Zn2OH(OH) (space group Cmc21) by r2SCAN meta-GGA => cell volume per atom 11 Å3/atom
BiTe (space group No. 166) by r2SCAN meta-GGA => formation energy per atom -0.2 eV atom⁻¹ [experimental value: BiTe (P-3m1): formation enthalpy = -34 kJ/mol (298 K, EMF of concentration cells)]
AgSb₄Te₄F₃₀ (space group No. 82) by r²SCAN+rVV10 (remark: the magnetic order is undecided) => net magnetization 0.0 μ_B/atom
Hf₃ZrTi₅ (space group No. 189), (101̄0) facet by r2SCAN meta-GGA (remark: on the HfTi2 side of (10−10), next to Ti) => energy barrier for dissociating gaseous CH₄ on the surface (r²SCAN) 0.10 eV, r2SCAN CH₄* dissociation barrier 0.25 eV, energy of the CH₄ dissociation transition state with the r2SCAN functional 0.10 eV, adsorption energy ΔE_ads of CH₄ dissociated into neighboring fragments, calculated with r2SCAN -1.42 eV
Ba₃AlHO₄ (space group No. 140) by r²SCAN+rVV10 => formation energy per atom -2.8 eV atom⁻¹
Ta2N (space group P-31m), dilute Al solute by r2SCAN meta-GGA => enthalpy of solution of Al substituting for Ta 1.01 eV, ΔH_sol(Al on Ta site) at saturation 1.74 eV, relaxation volume of Al on the Ta site -2.0 Å^3, binding energy between a vacancy and substitutional aluminum on the tantalum site 0.67 eV
LiCdInI₄ (space group No. 62) by r2SCAN meta-GGA => formation energy per atom -0.8 eV atom⁻¹
BN (space group No. 160) by r²SCAN+rVV10, without spin-orbit coupling, over all directions => electron effective mass 0.49 m0
Zr₂InC (space group No. 166) by r2SCAN meta-GGA => cell volume per atom 18 Å3/atom
RaTiO3 (space group Pm-3m) by r²SCAN+rVV10 => calculated band gap 2.1 eV
BaBi2O6 (space group P-31m) by the study of doping limits (r²SCAN, against HSE06's band edges) => n-type pinning energy below the CBM -1.13 eV
Ba3Ta4O12 (space group P4/mmm) by r2SCAN meta-GGA => surface energy γ of the lowest-energy face in its most stable termination 0.45 J m⁻²
Tc₂Pt₇ (space group No. 12) by r2SCAN meta-GGA => net magnetization 0.0 μ_B/atom
NiPd3Si4 (space group Pmc21) by r2SCAN meta-GGA => formation energy per atom -0.5 eV atom⁻¹
cubic BaZrO₃, (2 1 0) facet by r2SCAN meta-GGA => specific surface energy 1.4 J m⁻²
Sc4GeP3 (space group Pm-3m) by r2SCAN meta-GGA => net magnetization 0.0 μ_B/atom
MgPdTe₂ (space group No. 123) by r²SCAN+rVV10 => cell volume per atom 23 Å3/atom
Cr₃O₅ (space group No. 63), (1 1 0) facet by RPBE => DFT (RPBE) adsorption energy for H* -0.48 eV, E_ads of OH (RPBE) 0.11 eV, ΔE_H* − ΔE_OH* from RPBE -0.59 eV
K₂CaBr₄ (space group No. 55) by r²SCAN+rVV10 => D_calc 3.09 g/cc, energy relative to the most stable decomposition products 3 meV atom⁻¹, E_coh 3.56 eV atom⁻¹
Ni₄CoTe₈ (space group No. 164) by r2SCAN meta-GGA => formation energy per atom -0.2 eV atom⁻¹
Sc₁₀V₁₀C₁₉ (space group No. 166) by r2SCAN meta-GGA => shear modulus μ 137 GPa, elastic modulus 332 GPa
InCrO3 (space group R-3) by r2SCAN meta-GGA => formation energy per atom -2.1 eV atom⁻¹
Bi₃O₄F (space group No. 197) by DFT (PBEsol) => formation energy per atom -1.5 eV atom⁻¹
La₂Zr₂O₇ (space group No. 227) by r2SCAN meta-GGA => D_calc 6.01 g/cc, energy relative to the most stable decomposition products -57 meV atom⁻¹, E_coh 7.36 eV atom⁻¹ [experimental value: density = 5940 kg/m³]